First-principles data

| formula | space group | system | method | result | lab value |
|---|---|---|---|---|---|
| LiZn<sub>2</sub>InSe<sub>4</sub> | I-4, no. 82 | - | G0W0@r2SCAN, before the exciton | computed band gap by G0W0, before the exciton 2.68 eV | - |
| Sc3W15Au2 | P4/mmm | - | GGA-PBE | formation energy -0.1 eV/atom | - |
| CsYBr<sub>3</sub> | P6<sub>3</sub>/mmc, no. 194 | - | HSE06 | computed band gap 0.3 eV | - |
| CaFe2GeO6 | C2 | - | r2SCAN+U | magnetic moment 0.0 μB/atom | - |
| Rb<sub>2</sub>CuFeCl<sub>6</sub> | Fm-3m, no. 225 | - | r2SCAN+U+rVV10 | formation energy -1.5 eV/atom | - |
| Ba<sub>2</sub>Mn<sub>2</sub>Bi<sub>2</sub>O | P6<sub>3</sub>/mmc, no. 194 | - | r²SCAN | magnetic moment 0.0 μB/atom | - |
| SrCuNpN<sub>3</sub> | Cmcm, no. 63 | - | r²SCAN | computed least direct gap 0.83 eV | - |
| LiMn<sub>2</sub>O<sub>4</sub> | Imma, no. 74 | - | r2SCAN+U+rVV10 | density 4.30 g/cm³ | LiMn2O4 (spinel, Fd-3m): density = 4.2 g/cm³ (theoretical density) |
| Ac2O2Se | P-3m1 | - | GGA-PBE | volume 23 Å³/atom | - |
| BaGe<sub>2</sub> | C2, no. 5 | - | r²SCAN | density 5.05 g/cm³; energy above competing phases 114 meV/atom; cohesive energy 3.78 eV/atom | BaGe2 (orthorhombic BaSi2 type, Pnma): density = 5.14 g/cm³ |
| LaPd3O6 | C2/m | - | r²SCAN | volume 15 Å³/atom | - |
| Pd<sub>3</sub>AuS<sub>4</sub> | P4<sub>2</sub>/m, no. 84 | - | r²SCAN | magnetic moment 0.0 μB/atom | - |
| LaYCl3 | C2/m | - | HSEsol | computed band gap 0.7 eV | - |
| Na<sub>2</sub>BN<sub>2</sub> | Immm, no. 71 | - | r²SCAN | largest atomic moment 0.24 μB; magnetisation 0.00 T; lead of parallel spins over the best other order -1 meV per magnetic atom | - |
| NiMnSb<sub>2</sub>O<sub>8</sub> | Imm2, no. 44 | - | r2SCAN+U | formation energy -1.6 eV/atom | - |
| CeCoC2 | Amm2 | - | r²SCAN | formation energy -0.3 eV/atom | - |
| NaHfMnH6 | F-43m | - | GGA-PBE | volume 8 Å³/atom | - |
| Cr3ReO8 | P2/m | - | r²SCAN | largest atomic moment 2.12 μB; magnetisation 0.87 T; size of the spin polarisation at Fermi level 97 %; lead of parallel spins over the best other order 11.9 meV per magnetic atom | - |
| Cu<sub>3</sub>(SeO<sub>3</sub>)<sub>2</sub>Cl<sub>2</sub> | C2/m, no. 12 | - | r2SCAN+rVV10 | density 4.39 g/cm³; energy above competing phases 0 meV/atom; cohesive energy 3.71 eV/atom | - |
| SOCl<sub>2</sub> | C2, no. 5 | - | r2SCAN+D4 | volume 24 Å³/atom | - |
| Cu3HgS3 | P-4m2 | no spin | r²SCAN | density 6.31 g/cm³; cohesive energy 3.21 eV/atom; states at Fermi level 0.448 per eV per atom | - |
| SrMn2SiP | P4/mmm | - | GGA-PBE | density 4.91 g/cm³; energy above competing phases 114 meV/atom; cohesive energy 4.04 eV/atom; states at Fermi level 0.54 per eV per atom | - |
| BeCO<sub>3</sub> | C222<sub>1</sub>, no. 20 | - | r²SCAN | density 2.42 g/cm³; cohesive energy 5.94 eV/atom | - |
| Co4Fe5Ge3O16 | Cm | - | r2SCAN+U | density 5.47 g/cm³; energy above competing phases 22 meV/atom | - |
| KAuHg | Imma, no. 74 | - | r²SCAN | formation energy -0.3 eV/atom | - |
| Na<sub>2</sub>BiRuO<sub>6</sub> | R-3, no. 148 | - | r²SCAN | formation energy -1.3 eV/atom | - |
| Tl<sub>2</sub>InGaSe<sub>4</sub> | I-42m, no. 121 | - | r2SCAN+rVV10 | density 7.02 g/cm³; energy above competing phases 1 meV/atom; cohesive energy 3.32 eV/atom | - |
| ReO(PO<sub>4</sub>) | C2/c, no. 15 | - | r²SCAN | magnetic moment 0.0 μB/atom | - |
| UTa<sub>4</sub>N<sub>5</sub> | R-3m, no. 166 | - | r²SCAN | computed band gap 0.0 eV | - |
| Sc$_2$HgLi$_2$Te$_5$ | P3m1, #156 | - | r2SCAN+rVV10 | volume 27 Å³/atom | - |
| botallackite (Cu<sub>2</sub>(OH)<sub>3</sub>Cl) | - | - | r2SCAN+rVV10 | volume 11 Å³/atom | volume = 10.92 Å³/atom (diffraction) |
| Cs<sub>2</sub>BeMn<sub>2</sub>S<sub>4</sub> | P4<sub>2</sub>/nnm, no. 134 | - | r2SCAN+rVV10 | magnetic moment 0.0 μB/atom | - |